Within vdW-DF-cx, Ga2 In1 Se2 Te1 in Cm, #8 is found to have a calculated VBM–CBM gap of 0.56 eV.
A freestanding sheet of Co1 I1 Te1 in Pmmn, #59 (thickness of 3 layers) was studied in DFT-LDA, where its calculated VBM–CBM gap equals 0.00 eV.
Within DFT-LDA, the (001) surface plane of NbRuP (niobium ruthenium phosphide) in Pnma, #62 (10.7 Å thick film) is found to have a calculated VBM–CBM gap of 0.00 eV.
Au4InSb (gold indium antimonide) in F-43m, #216 was studied in HSE06 hybrid DFT, where its calculated VBM–CBM gap equals 0.00 eV.
the (100) gallium(II) sulfide surface in Pnnm, #58 (10.4 Å thick film) was studied in HISS, where its calculated VBM–CBM gap equals 2.68 eV. Experimentally, bulk GaS (hexagonal, P63/mmc) has a band gap of 2.59 eV (indirect).
Within HSE06 hybrid DFT, Mo3Zn2N (molybdenum zinc nitride) in P4_132, #213 is found to have a calculated VBM–CBM gap of 0.00 eV.
Within r2SCAN+D3(BJ), Hf2TiNbN4 in R3m is found to have a calculated VBM–CBM gap of 0.00 eV.
BaIn2O4 (barium indium oxide) in Fd-3m, #227 was studied in DD-RSH-CAM, where its calculated VBM–CBM gap equals 4.09 eV. In experiments on BaIn2O4 (monoclinic, P21/c), the band gap is 2.8 eV (powder, diffuse reflectance).